Simulation summary

Experiment gives PuTe (Fm-3m) a volume of 29.55 Å³/atom (diffraction). With SevenNet-0 (machine-learned potential), we obtain for B2 plutonium monotelluride an average volume per atom of 28 Å³ per atom.